Computed values

FeCo (Fd-3m) / r2SCAN meta-GGA (remark: doubtful: it includes the strain energy of another functional's geometry) / ΔHf 0.1 eV/atom
alpha-Si3N4, (0001) plane strained biaxially by -1.5% / GFN1-xTB (tight binding) / average electron effective mass 0.98 m_e; vs lab value: Si3N4 (amorphous): electron mass 0.5 m_e (film, approximate value)
ZnMnOTe (P3m1) / HSE06 hybrid DFT / calculated bandgap 0.0 eV
Ti2AgLaO6 (P4/mmm) / MACE-MPA-0 (machine-learned potential) (remark: without LO-TO splitting) / highest phonon wavenumber at q = 0 (without LO–TO splitting) 731 cm⁻¹
tiemannite (HgSe) / r²SCAN+SOC / atomic volume 29 Å³/atom; vs lab value: volume 27.98 Å³/atom (diffraction)
NiAs-type CoAs / GGA-PBEsol (remark: doubtful: it includes the strain energy of another functional's geometry) / ΔHf -0.3 eV/atom; vs lab value: CoAs (CoP type, Pnma): formation enthalpy -13.6 kcal/mol (298 K)
ZrSi2O6 (C222), (001) plane strained biaxially by +4.5% / rigid-ion Morse (force field) / strain-induced change in total energy 18.05 meV per atom / mean in-plane stress σ∥ (positive = tensile) 3.643 GPa
ZnO (F-43m), -1.5% biaxial strain in the (110) plane / Tersoff (force field) (remark: without LO-TO splitting) / highest phonon wavenumber at q = 0 (without LO–TO splitting) 702 cm⁻¹; vs lab value: ZnO (P63mc): highest zone-centre phonon 552 cm⁻¹ (the silent B1 mode, at 10 K, by inelastic neutron scattering, on a single crystal)
hexagonal VB2 / r2SCAN meta-GGA / ΔHf -0.8 eV/atom; vs lab value: formation enthalpy -203.7 kJ/mol, or -0.7037 eV/atom (298 K, phase equilibria)
Al3YO6 (C2/m) / GGA-PBE (remark: doubtful) / mh* (harmonic average over directions) 1.803 m_e
ordered Zn0.5Hg0.5Se0.5Te0.5 (P3m1), at the lattice parameters of CdHgSeTe / GGA-PBE / mean NN distance 2.744 Å / ⟨d⟩ from the Zn site to its 4 NNs 2.734 Å
Ga2AlYN4 (I-4), uniaxial [001] strain of +1.6% / mBJ / mh* (harmonic average over directions) 2.023 m_e
Zn3Mg3SSe5 (Cm), (001) plane strained biaxially by +1.5% / r2SCAN meta-GGA / average electron effective mass 0.17 m_e
InGa3N4 (P3m1), +1% biaxial strain in the (0001) plane, other dimensions held / GGA-PBE / mean NN distance 1.995 Å / min. N–1NN distance 1.954 Å / maximum first-shell N–neighbour separation r_max 2.209 Å
AlGaO3 (Cm), shear strain of +3.6% between the [001] and [010] directions / GGA-PBE / mean NN distance 1.841 Å / min. Al–1NN distance 1.790 Å / maximum first-shell Al–neighbour separation r_max 2.128 Å
TlCsAs2F12 (P-1), (001) plane strained biaxially by -3.6% / WC (remark: doubtful) / mh* (harmonic average over directions) 5.534 m_e
ordered ZnSn0.5Ge0.5N2 (Pc) / PET-OMat-S (machine-learned potential) / ΔHf -0.1 eV/atom
AlYO3 (R-3c), external pressure of 2 GPa / SCAN / calculated min. direct gap 5.793 eV
CSi3 (R-3m) / SevenNet-0 (machine-learned potential) / atomic volume 14 Å³/atom
ZrTiP2Cl2, sheet, +0.5% biaxial strain in its plane / r2SCAN meta-GGA (remark: doubtful: the gap is so narrow that the bands may be crossed or inverted) / calculated min. direct gap 0.508 eV
V2Ti3Ge3 (P63/mcm) / r2SCAN meta-GGA / lattice constant a 7.430 Å / lattice parameter c 5.032 Å / crystal density 6.397 g/cc / mean NN distance 2.552 Å / min. V–1NN distance 2.516 Å / maximum first-shell V–neighbour separation r_max 2.609 Å
orthorhombic ZnSiN2 (Pna21), external pressure of 5 GPa / PET-OMat-S (machine-learned potential) / atomic volume 10 Å³/atom
V2ZnO6 (C2), uniaxial [001] strain of +1% / GGA-PBE (remark: doubtful) / mh* (harmonic average over directions) 2.969 m_e
rock-salt InSb, (001) plane strained biaxially by +1.5% / r2SCAN meta-GGA / mean density of states in a window of roughly ±0.2 eV centred on EF 0.623 states/eV per atom / mean Fermi speed 9.617 10⁵ m/s / mean in-plane stress σ∥ (positive = tensile) 1.624 GPa
In8CdFe (C222) / WC / mean density of states in a window of roughly ±0.2 eV centred on EF 0.574 states/eV per atom / spin polarisation near the Fermi level -32.38 % / maximum local spin moment 2.071 μ_B
WGeSiO6 (P2), (010) plane strained biaxially by -1.6% / rev-vdW-DF2 / calculated bandgap 2.7 eV
Hf2PbSrO6 (Amm2), uniaxial [010] strain of -1.6% / PET-OMat-S+D3(BJ) (machine-learned potential) / atomic volume 14 Å³/atom
HfAl2SrO6 (P4/mmm) / MACE-MPA-0 (machine-learned potential) / B0 184 GPa
Ga2MnSiO6 (P-6m2), external pressure of 6 GPa / GGA-PBEsol / atomic volume 10 Å³/atom
ordered Hf0.5Zr0.5N (P4/mmm) / PET-MAD-S 1.6 (machine-learned potential) / frequency of the lowest Γ-point optical mode (negative values denote imaginary frequencies) 147.4 cm⁻¹
NbN (Fm-3m) / GGA-PBEsol / atomic volume 10 Å³/atom; vs lab value: volume 10.47 Å³/atom (diffraction)
GaIn2Se3, 2D sheet, uniaxial ε = +1% along the shortest lattice translation / WC / CBM depth below vacuum 4.1 eV